Calculated properties

Compound; Symmetry; System; Method; Remark; Mean atomic volume [Å³ per atom]; experiment
Ga₂Al₂Ni₇; P-6m2, hexagonal; -3% (0001) biaxial strain; DFT-PBE; -; 11.9; -
4H-Ge; P63/mmc; +4.5% biaxial strain in the (0001) plane; DFT-PBE; -; 25.8; unstrained Ge (Fd-3m): volume = 22.64 Å³/atom (298 K, diffraction)
Cs₂Rb₂PBr; R-3m, rhombohedral; -; DFT-PBE; -; 51.4; -
ZrHfO₄; P-4m2, tetragonal; +1.2% (001) biaxial strain; MACE-MPA-0 (machine-learned potential); -; 11.8; -
Mo₂SnTe₆; P-3m1, trigonal; -; rev-vdW-DF2; -; 27.1; -
Mo₂WNbSe₈; P3m1, trigonal; under 4 GPa; GFN1-xTB (tight binding); -; 17.8; -
SnInAuO₄; Pmc2₁, orthorhombic; -; SevenNet-l3i5 (machine-learned potential); -; 13.9; -
Pt4Pd; C2/m; +0.5% biaxial strain in the (001) plane; EAM (force field); -; 15.0; -
SnTiSi₂O₈; Pmmm, orthorhombic; -; MACE-MPA-0 (machine-learned potential); -; 9.9; -
CSi5; P-6m2; -; Tersoff (force field); -; 16.3; -
Zn₂HgMg₃O₆; Cm, monoclinic; -; MACE-MPA-0 (machine-learned potential); -; 13.1; -
ReAsF; P-6m2; at 1.5 GPa; PBE+D3(BJ); -; 14.4; -
SnLi₄SiAs₄; Amm2, orthorhombic; -; DFT-PBEsol; -; 20.6; -
Pb₂SbNbO₆; Pmm2, orthorhombic; -; DFT-PBEsol; -; 16.3; -
CrTiCN; P4/mmm, tetragonal; -; MACE-MPA-0 (machine-learned potential); not the ground state; 8.9; -
Co₆MoW; P-6m2, hexagonal; under 10 GPa; DFT (r2SCAN); doubtful; 10.9; -
NbTi₂ZrHfN₅; Imm2, orthorhombic; uniaxial strain ε = +2% along [010]; PET-OMAD-S (machine-learned potential); -; 10.7; -
Ge₄SSe₃; P4/mmm, tetragonal; -; PET-OMAD-S (machine-learned potential); -; 20.9; -
Ta₃HfSi₄; Pmmm, orthorhombic; under 5 GPa; PET-OMAD-S (machine-learned potential); -; 15.4; -
ScBN2; P4/mmm; -; DFT-PBEsol; -; 9.1; -
Co2Ni3Cu2; R3m; -3% biaxial strain in the (0001) plane; EAM (force field); -; 10.7; -
Mo₂Re₂TaP₅; Amm2, orthorhombic; under 7.5 GPa; DFT (LDA); -; 13.7; -
Mo₂S₃Se; Pmn2₁, orthorhombic; -; rev-vdW-DF2; -; 18.9; -
Mn; Fm-3m, cubic; under 2 GPa; DFT-PBE; doubtful; 10.7; Mn (I-43m) at ambient pressure: volume = 12.21 Å³/atom (298 K, diffraction)
Ga₃InN₃As; P3m1, trigonal; uniaxial strain ε = +2.4% along [0001]; DFT-PBEsol; -; 15.0; -
Sb₈Se₃Te; P3m1, trigonal; -3.6% (0001) biaxial strain; DFT-PBE; -; 29.0; -
PbSiC2; R3m; -; BLYP; -; 15.3; -
LaBa₃As₂; Immm, orthorhombic; -; MACE-MPA-0 (machine-learned potential); -; 35.9; -
Nb₂AsP; Imm2, orthorhombic; -; PET-OMat-S (machine-learned potential); -; 17.0; -
Cu₂HOI; Pnma, orthorhombic; -; DFT-PBEsol; -; 17.2; -
GaInPSb; Pmm2, orthorhombic; +1.2% (100) biaxial strain; DFT-PBE; -; 28.6; -
ZrC; P6₃/mmc, hexagonal; -; DFT-PBE; -; 15.5; ZrC (Fm-3m): volume = 12.98 Å³/atom (298 K, diffraction)